galena (lead sulfide) (Fm-3m), +1.5% equibiaxial strain in (001)
functional: MACE-MPA-0 (machine-learned potential)
V/N: 27.9 Å^3/atom
measured: unstrained PbS (Fm-3m): volume 25.91 Å³/atom (150 K, diffraction)

HgZnSe2 (P3m1), +1.6% biaxial strain in the (0001) plane
functional: r2SCAN meta-GGA
V/N: 26.6 Å^3/atom